compound & symmetry & system & measured & functional & remark & result \\
\hline
ordered Ge$_{0.25}$Si$_{0.75}$O$_2$ & Cmmm, #65 & neutral vacancy on the Si sublattice (site 2 of 2), 24 atoms per supercell & - & PBE & doubtful: the moment doesn't fit the electron count, so bands are partly filled on this k-mesh & net spin moment of the cell 3.096 μB; largest spin moment on one atom 0.491 μB \\
Ca$_2$TiSnO$_6$ & R3, #146 & - & - & HSE06 & - & calculated band gap 4.86 eV \\
Nb2WCo9 & R3m & - & - & r2SCAN & doubtful: it includes the strain energy of another functional's geometry & energy of formation 0.05 eV per atom \\
TiVO$_4$ (010) surface & Cmmm, #65 & d$_{slab}$ = 13.2 Å & - & MACE-MPA-0 (machine-learned potential) & - & surface energy 0.33 J/m² \\
Al$_6$PSb$_5$ & Pm, #6 & - & - & r2SCAN & - & volume 27.9 Å³ per atom \\
ordered Mg$_2$Cd$_{0.5}$Zn$_{0.5}$As$_2$ & P1, #1 & neutral Zn on the As site (next to 1 Cd and 6 Mg), 30 atoms per supercell & - & revPBE & - & calculated gap between filled and empty levels 0.000 eV \\
rhombohedral Al$_4$C$_3$ & R-3m, #166 & neutral vacancy on the Al sublattice (site 2 of 2), 28 atoms per supercell & - & LDA & doubtful & net spin moment of the cell 0.118 μB; largest spin moment on one atom 0.036 μB \\
CsRbSnClI$_5$ & Imm2, #44 & - & - & PBEsol & - & energy of formation -1.19 eV per atom \\
WGeSi & - & (110) thin film, thickness ~12 Å, Ta replacing the outermost Ge atoms & - & PBE & - & work function 4.40 eV \\
ZrSeS$_2$ & - & vanadium atom occupying a Zr lattice site (next to 4 S and 4 Se) in a sheet, 1-in-8 replacement & - & WC & doubtful & ionization potential 5.28 eV \\
keatite (SiO$_2$) & - & - & volume = 13.34 Å³/atom (diffraction) & non-SCC DFTB (tight binding) & - & volume 13.4 Å³ per atom \\
PbZnO$_2$ & P4mm, #99 & two-dimensional crystal, 3L & - & r2SCAN+rVV10 & doubtful & electron affinity 3.50 eV \\